Computed values

In experiments on Fe3Pt (Pm-3m), the ordered moment is 2.7 μB (for Fe). With GGA-PBE, we obtain for L12 Fe3Pt (space group Pm-3m) a DOS near EF (about ±0.2 eV) of 1.145 states/eV per atom, a ⟨vF⟩ of 3.176 10⁵ m/s, an electron spin polarization in an energy window around EF of -37.08 % and a maximum site-projected spin moment of 2.582 μ_B.

With LDA, we obtain for AgSn (space group P3m1) (remark: doubtful) a DOS near EF (about ±0.2 eV) of 0.349 states/eV per atom.

With GGA-PBEsol, we obtain for CdCoO2 (space group P-4m2) (remark: not the ground state) a DOS near EF (about ±0.2 eV) of 0.500 states/eV per atom, a ⟨vF⟩ of 1.651 10⁵ m/s, an electron spin polarization in an energy window around EF of -90.58 % and a maximum site-projected spin moment of 2.526 μ_B.

Calculations on Ge3C (space group P-4m2) ((110) in-plane biaxial strain of -1.2%) with GGA-PBE yield a DOS near EF (about ±0.2 eV) of 0.059 states/eV per atom.

Calculations on RuNiPt2 (space group P4/mmm) (keeping the RuNiCu2 lattice) with GGA-PBEsol yield a DOS near EF (about ±0.2 eV) of 1.196 states/eV per atom, a ⟨vF⟩ of 3.661 10⁵ m/s, a maximum site-projected spin moment of 0.000 μ_B, an isotropically averaged Drude plasma energy of 7.874 eV, a basal-plane Drude plasma energy ħω_p of 7.947 eV and a ħω_p,c of 7.724 eV.

In experiments on unstrained FeCO3 (calcite type, R-3c), the ordered moment is 5 μB (for Fe, neutron diffraction). Calculations on calcite-type FeCO3 ((0001) in-plane biaxial strain of -1.6%) with GGA-PBEsol yield a DOS near EF (about ±0.2 eV) of 0.912 states/eV per atom, an electron spin polarization in an energy window around EF of -100 %, a maximum site-projected spin moment of 3.376 μ_B, a strain energy of 3.832 meV per atom and an average in-plane normal stress (+ tensile, − compressive) of -3.962 GPa.

With revPBE, we obtain for Au4PdIn2Sn (space group Pmm2) (remark: doubtful: the k-mesh, or the interpolation on it, may be too coarse) a DOS near EF (about ±0.2 eV) of 0.316 states/eV per atom.

Calculations on NbWCN (space group P3m1) with WC+SOC yield a DOS near EF (about ±0.2 eV) of 0.142 states/eV per atom.

In the lab, unstrained VPt3 (phase not stated) shows an ordered moment of 1 μB (for V, 1.7 K, atomically ordered). With GGA-PBE, we obtain for L12 VPt3 (keeping the VZn3 lattice) a DOS near EF (about ±0.2 eV) of 1.016 states/eV per atom, a ⟨vF⟩ of 2.767 10⁵ m/s, an electron spin polarization in an energy window around EF of 72.06 %, a maximum site-projected spin moment of 1.384 μ_B, an isotropically averaged Drude plasma energy of 4.695 eV and a ρ × λ (directional average) of 8.275 10⁻¹⁶ Ω m².

With WC, we obtain for NbC (space group P63/mmc) a DOS near EF (about ±0.2 eV) of 0.468 states/eV per atom and a ⟨vF⟩ of 5.754 10⁵ m/s.

Calculations on TiTaO4 (space group P-4m2) (keeping the YTaO4 lattice) with GGA-PBE yield a DOS near EF (about ±0.2 eV) of 0.603 states/eV per atom, an electron spin polarization in an energy window around EF of 87.34 % and a maximum site-projected spin moment of 0.547 μ_B.

Calculations on Sc (space group R-3m) with r²SCAN yield a DOS near EF (about ±0.2 eV) of 1.796 states/eV per atom and a ⟨vF⟩ of 2.213 10⁵ m/s.